DFT results

Mn3Al2Si3O12 garnet by RPBE => isotropic shear modulus 75.7 GPa, isotropic Young's modulus 194 GPa, isotropic Poisson's ratio 0.279, elastic constant C11 250 GPa, elastic constant C12 94.5 GPa, elastic constant C13 94.5 GPa [experiment: shear modulus = 96.3 GPa (spessartite, garnet, single crystal, 298 K, 95 mol% spessartite), Poisson's ratio = 0.274 (garnet, single crystal, 298 K, Hill average of single-crystal constants, resonance), C11 = 309.5 GPa (spessartite, garnet, single crystal, 298 K, 95 mol% spessartite), C12 = 113.5 GPa (spessartite, garnet, single crystal, 298 K, 95 mol% spessartite)]
tongbaite (Cr3C2) by HSEsol => isotropic shear modulus 183 GPa, isotropic Young's modulus 435 GPa, isotropic Poisson's ratio 0.190, elastic constant C11 360 GPa, elastic constant C12 138 GPa, elastic constant C13 130 GPa [experiment: shear modulus = 182 GPa (polycrystal, ultrasonic interferometry), Young's modulus = 373 GPa (orthorhombic, ceramic), Poisson's ratio = 0.28]
BeAlSiO4(OH) [P21/c] by SCAN => isotropic shear modulus 102 GPa, isotropic Young's modulus 251 GPa, isotropic Poisson's ratio 0.237, elastic constant C11 300 GPa, elastic constant C12 89.7 GPa, elastic constant C13 108 GPa
beta-Ga2O3 by optB88-vdW => isotropic shear modulus 70.6 GPa, isotropic Young's modulus 185 GPa, isotropic Poisson's ratio 0.309, elastic constant C11 216 GPa, elastic constant C12 112 GPa, elastic constant C13 121 GPa [experiment: shear modulus = 88 GPa (β, single crystal), Young's modulus = 228 GPa (β, Voigt average from measured single-crystal stiffnesses), Poisson's ratio = 0.295 (β, Voigt average from measured single-crystal stiffnesses)]